First-principles data

[PET-OMat-S (machine-learned potential)] PbZrO3 (Amm2, orthorhombic), +0.5% biaxial strain in the (010) plane: V/N = 15 Å³/atom [observed: unstrained PbZrO3 (Amm2): volume = 14.36 Å³/atom (diffraction)]